Calculated properties

Q: What does DFT (r2SCAN) give for Na3SbS4 (I-43m)?
A: The volume is 23.1 Å³ per atom.
In experiments on Na3SbS4 (P-421c), the volume is 23.39 Å³/atom (diffraction).

Task: estimate the DFT-PBEsol result for tetragonal V-Pd compound V₇Pd (I4/mmm).
Answer: density of states within about 0.2 eV of the Fermi level 0.871 states/eV per atom

Task: estimate the PET-MAD-S 1.6 (machine-learned potential) result for tetragonal Hf-Rh compound Hf₂Rh₃ (I4/mmm).
Answer: lowest optical phonon at the zone centre (negative if imaginary) 66.12 cm⁻¹

Q: What does SevenNet-l3i5 (machine-learned potential) give for orthorhombic Ni-Pt-Cu compound NiPt₂Cu₃ (Pmmm)?
A: The volume is 13.0 Å³ per atom.

Task: estimate the MACE-MPA-0 (machine-learned potential) result for tetragonal Mn-Pt-Pd-Ni compound Mn₂PtPdNi₂ (P4/mmm) (under an applied pressure of 6 GPa).
Answer: volume 13.1 Å³ per atom

Task: estimate the DFT-PBEsol result for orthorhombic CaV₄O₁₀ (calcium vanadium oxide) (Pmm2) (in the ferromagnetic phase).
Answer: net moment 0.13 μB per atom

Task: estimate the rVV10 result for trigonal Al₃ScS₄F₄ (P3m1).
Answer: elastic constant C33 25.51 GPa, elastic constant C44 11.60 GPa and Poisson's ratio (Hill average) 0.314

Task: estimate the EAM (force field) result for cubic Fe-Pt-Ni compound Fe₆PtNi (Fm3̄m) (+0.75% equibiaxial strain in (110)).
Answer: volume 11.7 Å³ per atom